DFT results

LiW2O6 (P42/mnm) by r²SCAN => atomic volume 11.1 Å^3/atom
cubic strontium manganite (SrMnO₃) (Pm3̄m) by r²SCAN => atomic volume 10.9 Å^3/atom; vs lab value: SrMnO3 (P63/mmc): volume 11.64 Å³/atom (diffraction)